{"formula": "MoO₃-II", "sg": "P2₁/m", "case": "substitutional silver impurity at the molybdenum site, 1 out of 8", "xc": "optB86b-vdW", "net spin moment of the cell [μB]": 3, "largest spin moment on one atom [μB]": 1.418}
{"formula": "Mo₅V₄", "sg": "I4/mmm", "case": "(1 1 0) surface, 12.9 Å thick film", "xc": "r2SCAN+SOC", "work function [eV]": 4.6}
{"formula": "Pt₂SSe₇Sn₂", "sg": "Cm", "case": "ultrathin sheet, 1-layer-thick film", "xc": "rVV10", "mean electron effective mass [m_e]": 0.49}
{"formula": "Rh2Pd7", "sg": "P-31m", "xc": "DFT-PBEsol", "lowest optical phonon at the zone centre (negative if imaginary) [cm⁻¹]": 97.30}
{"formula": "AcBrFI", "sg": "R3m", "case": "ultrathin sheet, 3 monolayers", "xc": "r2SCAN+D3(BJ)", "mean distance to the nearest neighbour [Å]": 2.926, "height between the outermost atoms [Å]": 19.23, "mean spacing of the layers [Å]": 7.485}
{"formula": "Ba3Au", "sg": "R-3m", "xc": "DFT (LDA)", "remark": "without LO-TO splitting", "highest zone-center phonon frequency [cm-1]": 119}
{"formula": "Ti3Mo2Ni", "sg": "P4/mmm", "case": "Ta substituting for Mo, 1 in 8", "xc": "DFT-PBEsol", "density of states within about 0.4 eV of the Fermi level [states/eV per atom]": 1.082}
{"formula": "CuOSeY", "sg": "P4/nmm", "case": "(1 0 0) surface, 7.7 Å thick film", "xc": "HISS", "electron affinity [eV]": 2.2}
{"formula": "Co₇Mn₂Nb₃", "sg": "C2/m", "xc": "DFT-r2SCAN", "density of states within about 0.4 eV of the Fermi level [states/eV per atom]": 0.977, "spin polarisation near the Fermi level [%]": -12.92, "largest spin moment on one atom [μB]": 3.128}
{"formula": "Ge₂LaMgPd₂", "case": "thin (10-10)-oriented layer, thickness t ≈ 8 Å (ordered-cell indices), Ni substitution at the outermost Pd sites", "xc": "DFT-r2SCAN", "density of states within about 0.2 eV of the Fermi level [states/eV per atom]": 0.492}
{"formula": "CaPSe3", "sg": "P21/c", "xc": "PET-OMAD-S (machine-learned potential)", "volume [Å³/atom]": 24, "experimental value": "volume = 24.90 Å³/atom (diffraction)"}
{"formula": "MoNbS₂Se₂", "sg": "Pm", "case": "neutral sulfur vacancy (site 1 of 4), 24-site supercell", "xc": "DFT (LDA)", "density of states within about 0.4 eV of the Fermi level [states/eV per atom]": 0.522}